Simulation summary

β-tricalcium dinitride
functional: LDA (VWN)
computed bandgap: 0.81 eV
measured: Ca3N2 (α, anti-bixbyite, Ia-3): band gap = 1.55 eV

cadmium diarsenide (CdAs₂) (I4₁22, No. 98), -3% (001) biaxial strain
functional: PBE0
computed bandgap: 1.20 eV
measured: unstrained CdAs2 (I4122): band gap = 1.0 eV (approximate value, crystalline)

AlLaTe₂ (Pm, No. 6), -1.2% uniaxial strain parallel to [001]
functional: HSE06 hybrid DFT
computed bandgap: 0.73 eV

Ti2TaGe3 (Pmmm)
functional: r2SCAN-L
computed bandgap: 0.00 eV

La2S2Se (Immm)
functional: HSEsol
computed bandgap: 2.93 eV

Ba2ZrSnO6 (Fm-3m), at 3 GPa
functional: HISS
computed bandgap: 7.12 eV
measured: BaZr0.5Sn0.5O3 (alloy, Pm-3m) at ambient pressure: band gap = 4.2 eV (UV-vis diffuse reflectance at room temperature)

GaB₃PAs₃ (Cm, No. 8)
functional: HSE06 hybrid DFT
computed bandgap: 0.93 eV

BaNaRb₂F₆ (Fm3̄m, No. 225)
functional: mBEEF
computed bandgap: 0.00 eV

L12 PbPt₃
functional: HSE06 hybrid DFT
computed bandgap: 0.00 eV

Ba2Au2Sn (Immm), +1.5% biaxial strain in the (100) plane
functional: HSE06 hybrid DFT
computed bandgap: 0.00 eV

Sr₃SSe₂ (P3̄m1, No. 164), P = 1 GPa
functional: r2SCAN+D3(BJ)
computed bandgap: 2.61 eV

InAsO4 (I41/a), on the lattice of BiAsO4
functional: HSE06 hybrid DFT
computed bandgap: 2.10 eV

TlNi₂Fe₂ (R3̄m, No. 166)
functional: HSE06 hybrid DFT
computed bandgap: 0.00 eV

TaWSe2Te2 (P3m1), -1% biaxial strain in the (0001) plane
functional: HSE06 hybrid DFT
computed bandgap: 0.00 eV

ordered PbSe₀.₅Te₀.₅ (Pmc2₁, No. 26)
functional: SCAN0
computed bandgap: 1.99 eV
measured: PbSe0.5Te0.5 (alloy, Fm-3m): band gap = 0.3 eV (300 K, optical gap)

Bi₂SrO₄ (R3̄m, No. 166), +4.5% strain along the [112̄0] axis, no transverse cell relaxation
functional: CAM-B3LYP
computed bandgap: 5.77 eV

InAgCsFrCl₆ (F4̄3m, No. 216)
functional: DFT (PBEsol)
computed bandgap: 0.80 eV

AgYSe₂ (C2/m, No. 12)
functional: TM
computed bandgap: 1.83 eV

GaCd₂LiO₄ (I4̄2m, No. 121)
functional: mBJ
computed bandgap: 2.91 eV

rubidium tantalate (RbTaO₃) (Cmmm, No. 65)
functional: MS2
computed bandgap: 2.28 eV

LaSeO3F (P21/m)
functional: r2SCAN meta-GGA
computed bandgap: 4.62 eV

zinc tin diphosphide (ZnSnP₂) (P4̄m2, No. 115), +1% (001) biaxial strain
functional: MS2
computed bandgap: 0.93 eV
measured: ZnSnP2 (chalcopyrite, I-42d): band gap = 1.45 eV (300 K, direct, undoped)

Ga₄In₂AuAgLa₂ (C2, No. 5), -1.6% (001) biaxial strain
functional: HSE06 hybrid DFT
computed bandgap: 0.00 eV

SiS (Cmc21), +3% biaxial strain in the (010) plane, other dimensions held
functional: HSE06+D3(BJ)
remark: doubtful
computed bandgap: 0.61 eV

tetragonal scheelite bismuth orthovanadate, +2% (001) biaxial strain
functional: GW (G₀W₀@PBEsol)
computed bandgap: 3.55 eV

TeSe3O (P1), -1% biaxial strain in the (010) plane
functional: HSE06 hybrid DFT
computed bandgap: 2.12 eV

SnAgSc₂ (Fm3̄m, No. 225)
functional: rev-vdW-DF2
computed bandgap: 0.00 eV

La₂PTe (P4/mmm, No. 123)
functional: DFT (PBEsol)
computed bandgap: 0.00 eV

ZnSn₃O₄ (Amm2, No. 38)
functional: r2SCAN+rVV10
computed bandgap: 0.91 eV

PdHfGe (Pnma, No. 62)
functional: HLE17
computed bandgap: 0.00 eV

InZn₂KSe₄ (I222, No. 23)
functional: DFT (PBEsol)
computed bandgap: 1.44 eV

vanadium diphosphide (VP₂) (C2/m, No. 12), at the lattice parameters of WP₂
functional: vdW-DF
computed bandgap: 0.00 eV